First-principles data

Calculations on ordered Zr<sub>0.125</sub>Ti<sub>0.875</sub>N (P2/m, monoclinic) with MACE-MPA-0 (machine-learned potential) (remark: without LO-TO splitting) yield a top optical phonon of 591 cm-1.
With PET-OMAD-S (machine-learned potential), we obtain for In<sub>3</sub>AlNSb<sub>3</sub> (Pmm2, orthorhombic) a volume of 27.3 Å³/atom.
Calculations on MoFeB (Fmmm) with r²SCAN (remark: doubtful: it includes the strain energy of another functional's geometry) yield an energy of formation of -0.14 eV/atom.
Calculations on Li<sub>2</sub>TiWO<sub>6</sub> (R3, rhombohedral) (uniaxial [0001] strain of +1.2%) with GGA-PBE yield a calculated band gap of 2.95 eV.
With GGA-PBE, we obtain for trigonal SnTeSeO8 (P3m1) a mean electron mass of 0.34 m_e.
With GGA-PBE, we obtain for B2 NiAl (Pm-3m) (-2% uniaxial strain along [111]) (remark: without LO-TO splitting) a top optical phonon of 325 cm-1.
With GGA-PBEsol, we obtain for a sheet of ordered W<sub>0.5</sub>Mo<sub>0.5</sub>Te<sub>2</sub> (in-plane ε<sub>xx</sub> = ε<sub>yy</sub> = +1%) a mean electron mass of 0.40 m_e.
Calculations on KLaSn<sub>2</sub>O<sub>6</sub> (Cmmm, orthorhombic) (keeping the KLaTi<sub>2</sub>O<sub>6</sub> lattice) with GGA-PBEsol yield a shear modulus (Hill average) of 111.5 GPa, a Young's modulus (Hill average) of 295.2 GPa, a Poisson's ratio (Hill average) of 0.323, a longitudinal speed of sound in a polycrystal of 7.696 km/s and a transverse speed of sound in a polycrystal of 3.932 km/s.
With r²SCAN, we obtain for zinc-blende CdTe (F-43m) a Poisson's ratio (Hill average) of 0.341, a longitudinal speed of sound in a polycrystal of 3.246 km/s, a transverse speed of sound in a polycrystal of 1.595 km/s and an elastic Debye temperature of 162.9 K. When CdTe (F-43m) is measured, the Poisson's ratio is 0.41 (zincblende), the longitudinal speed of sound is 3.08 km/s, the transverse speed of sound is 1.7 km/s (zincblende, 300 K) and the Debye temperature is 158 K (sphalerite, best fit to thermal property data).
With r²SCAN, we obtain for MnTe (P6<sub>3</sub>/mmc, hexagonal) (under biaxial strain of +1% in the (11-20) plane) (remark: doubtful: the gap is so narrow that the bands may be crossed or inverted) a calculated band gap of 0.12 eV. As measured, MnTe (P63/mmc) has a band gap of 1.3 eV (roughly, an indirect gap, at liquid-helium temperature, on a bulk sample).
Calculations on zinc-blende InBi with GGA-PBEsol (remark: doubtful) yield a density of states within about 0.2 eV of the Fermi level of 0.101 states/eV per atom and an energy relative to the P4/nmm structure of 68.98 meV/atom.
With optB88-vdW, we obtain for Al<sub>2</sub>AsPO<sub>8</sub> (P222, orthorhombic) (under biaxial strain of -1.6% in the (100) plane) a mean electron mass of 0.77 m_e.